BaFeF₄ (#36), start: r²SCAN by spin-polarised G0W0 from r²SCAN -> margin from the conduction edge up to the lowest empty d level by G0W0 from r2SCAN 0.09 eV
In₇ZrV₈O₃₂ (#12) by PBEsol -> bulk modulus 78 GPa
Sc₃IrO₆ (#148) by r²SCAN -> depth of the self-trapped hole's level 1.13 eV, hole self-trapping energy 0.452 eV
Y₄BiTe₃ (#139) by r²SCAN+rVV10 -> elongation of the equilibrium shape 1, flatness of the equilibrium shape 1.106, share of the equilibrium shape on its main form of face 64 %, mean surface energy of the equilibrium shape 0.59 J/m², formation energy of a 5 nm particle -1.295 eV per atom
Hf₂Sb₃Te (#58) by r²SCAN -> bulk modulus 85 GPa
YHf₃N₄ (#12) by r²SCAN -> formation energy -1.92 eV/atom
(101̄7) hexagonal ZnTiO₃ surface by r²SCAN+rVV10 -> surface energy 1.07 J/m2
MnGa2 (P4/mmm), (001) surface by r²SCAN (remark: on (001), next to Ga) -> barrier to splitting gaseous H2O in r2SCAN 0.29 eV, barrier to splitting adsorbed H2O in r2SCAN 0.65 eV, transition-state energy for splitting H2O in r2SCAN 0.286 eV, energy of H2O's fragments side by side in r2SCAN -0.79 eV
CaNbN₂ (#166) by r²SCAN -> elongation of the equilibrium shape 1.07, flatness of the equilibrium shape 1, share of the equilibrium shape on its main form of face 100 %, mean surface energy of the equilibrium shape 0.88 J/m², formation energy of a 5 nm particle -1.277 eV per atom, sphericity of the equilibrium shape 0.81
NaMoN2 (Pbca), (011) surface by r²SCAN -> surface energy 0.69 J/m2
Y2Zn3Si (Pmc21) by r²SCAN -> bulk modulus 83 GPa
La₂Ni₂Ag (#71) by r²SCAN+rVV10 -> shear modulus 15 GPa, Young's modulus 41 GPa
Cd₄GeS₆ (#9) by r²SCAN+rVV10 -> volume 23.3 Å³/atom; vs observed: volume 23.09 Å³/atom (diffraction)
Pt8H (F-43m), no spin by r²SCAN -> formation energy 0.07 eV/atom
(021̄) RuBe₇Ge₈As₁₆ surface (#1) by r²SCAN -> surface energy 0.83 J/m2
Ni3Si4 (R-3m) by r²SCAN with the RPA's correction -> mean energy of a set of vacancies with the RPA's correction 1.34 eV